compound & space group & functional & remark & volume [Å³/atom] & experiment \\
\hline
Li4Zn2SiGeS8 & C2 & LDA & - & 18.9 & - \\
intermetallic Ti$_{2}$In & Cmcm, no. 63 & r2SCAN & - & 18.4 & - \\
barium strontium calcium oxide (Ba$_{2}$Sr$_{3}$CaO$_{6}$) & C2, no. 5 & r2SCAN & - & 18.0 & - \\
PdAu2In6 & Immm & PET-MAD-S 1.6 (machine-learned potential) & - & 23.1 & - \\
ZnGa$_{2}$Se$_{2}$S$_{2}$ & P$\bar{4}$2m, no. 111 & r2SCAN & - & 22.3 & - \\
aluminum bismuth vanadium oxide (AlBiV$_{2}$O$_{8}$) & P$\bar{1}$, no. 2 & r2SCAN & - & 11.4 & - \\
TaAuAg & P4/nmm & r2SCAN & - & 17.4 & - \\
intermetallic Au$_{6}$ZnCu & P4/mmm, no. 123 & SG4 & - & 15.9 & - \\
intermetallic Ta$_{11}$Ru & Immm, no. 71 & SevenNet-0 (machine-learned potential) & - & 17.9 & - \\
TeSeO$_{4}$ & Pmc2$_{1}$, no. 26 & MACE-MPA-0+D3(BJ) (machine-learned potential) & doubtful: it relaxed to a cell whose proportions differ from the given one's by over 8% & 15.1 & TeSeO4 (P1): volume = 15.14 Å³/atom (diffraction) \\
K$_{2}$MnI$_{5}$Cl & I4mm, no. 107 & HSE06 & - & 38.5 & - \\
YGeBi & Cmcm, no. 63 & SevenNet-0 (machine-learned potential) & - & 26.3 & - \\
KNbO3 & Amm2 & PBEsol & - & 12.8 & volume = 12.94 Å³/atom (diffraction) \\
BaSr2RuSb2O6 & P3m1 & r2SCAN & - & 16.0 & - \\
intermetallic Pt$_{4}$CoNiCu$_{8}$ & P2/m, no. 10 & r2SCAN & - & 12.8 & - \\
intermetallic KAu$_{3}$Sn$_{3}$ & Pmmn, no. 59 & PET-OMAD-S (machine-learned potential) & - & 23.6 & volume = 23.64 Å³/atom (293 K, diffraction) \\